Simulation summary

compound  symmetry  case  theory  remark  result  experiment
SnGeSe2  Pmc21  +2% uniaxial strain along [100]  DFT (PBE)  -  hole mass (harmonic mean over directions) 0.361 m_e  -
CdMn2ZnSe4  Pm  +3% biaxial strain in the (100) plane, other dimensions held  DFT (PBE)  -  net magnetic moment 0.0 μB per atom  -
cubic ordered Zn₀.₅Cd₀.₅Ni₂O₄  F4̄3m, #216  moments aligned ferromagnetically  PW91+U  -  theoretical band gap 0.0 eV  -
orthorhombic germanium(II) oxide (GeO)  Cmc2₁, #36  -  rev-vdW-DF2  -  density 4.887 g/cm³; mean distance to the nearest neighbour 1.955 Å; lattice constant a 4.495 Å; lattice constant b 4.782 Å; lattice constant c 11.21 Å; mean distance from the Ge site to its 4 nearest neighbours 2.165 Å  -
Sb2GeO5  Cmc21  +2.25% shear strain between [100] and [001]  HSE06@PBE  -  theoretical band gap 3.4 eV  -
tetragonal La₂MnSb₄  P4̄m2, #115  sheared by +3.6% between the [100] and [001] axes  DFT (LDA)  -  theoretical band gap 0.0 eV  -
tetragonal ordered MgS₀.₅Se₀.₅  P4̄m2, #115  uniaxial [001] strain of -0.8%  SevenNet-l3i5 (machine-learned potential)  -  volume 25 Å³ per atom  -
cubic Eu₂HgAl  Fm3̄m, #225  -  DFT (LDA)  doubtful  density of states within about 0.2 eV of the Fermi level 0.706 states/eV per atom; spin polarisation near the Fermi level 4.77 %  -
orthorhombic TiMoSi₄  Amm2, #38  biaxial ε∥ = +2.4%, (100) plane  DFT (LDA)  -  theoretical band gap 0.0 eV  -
GeSiN2O  Cc  +1% biaxial strain in the (100) plane  PET-OMAD-S (machine-learned potential)  -  volume 13 Å³ per atom  -
orthorhombic ordered GaP₀.₅As₀.₅  Ima2, #46  -  DFT (LDA)  -  formation energy -0.4 eV per atom  -
CsCl-type ruthenium monosilicide  Pm3̄m, #221  -  DFT (PBE)  doubtful  density of states within about 0.2 eV of the Fermi level 0.113 states/eV per atom  -
trigonal ordered Hg₀.₂₅Mg₀.₇₅S₀.₇₅Se₀.₂₅  P3m1, #156  -  DFT (PBEsol)  -  elastic Debye temperature 236.5 K  -
monoclinic ordered CoGe₀.₅Si₀.₅  P2₁, #4  biaxial ε∥ = -1%, (001) plane  SevenNet-0 (machine-learned potential)  -  volume 12 Å³ per atom  -
monoclinic ordered Sn₀.₅Si₀.₁₂₅Ge₀.₃₇₅  Pm, #6  -  PET-OMat-S (machine-learned potential)  -  volume 29 Å³ per atom  -
tetragonal YSc₂InN₄  I4̄m2, #119  -  GW (G0W0@PBE)  -  theoretical smallest direct gap 1.554 eV  -
monoclinic ordered HgS₀.₅Se₀.₅  Cm, #8  -  Stillinger-Weber (force field)  -  volume 27 Å³ per atom  -
monoclinic ordered Ba₀.₅Sr₀.₅Bi₂O₆  P2/m, #10  -  DFT (PBE)  doubtful  hole mass (harmonic mean over directions) 4.870 m_e  -
orthorhombic Na₂PtO₂  Immm, #71  uniaxial [001] strain of +0.5%  PET-OMAD-S (machine-learned potential)  -  volume 14 Å³ per atom  unstrained Na2PtO2 (Immm): volume 13.71 Å³/atom (diffraction)
monoclinic ordered Hf₀.₂₅Zr₀.₂₅Ti₀.₅O₂  Pm, #6  uniaxial [010] strain of -1.5%  WC  -  mean electron effective mass 1.76 electron masses  -
orthorhombic IrCu₂Al  Cmmm, #65  -  DFT (PBE)  -  formation energy -0.1 eV per atom  -
CdAlS2Cl  P2/m  -  DFT (PBE)  -  hole mass (harmonic mean over directions) 0.863 m_e  -
cubic MoRu₂Al  Fm3̄m, #225  at 3 GPa  PET-OMat-S (machine-learned potential)  -  volume 14 Å³ per atom  -
tetragonal TiNbO₄  I4̄m2, #119  -  DFT (LDA)  -  density of states within about 0.2 eV of the Fermi level 0.743 states/eV per atom; spin polarisation near the Fermi level 48.16 %; largest spin moment on one atom 0.340 μB  -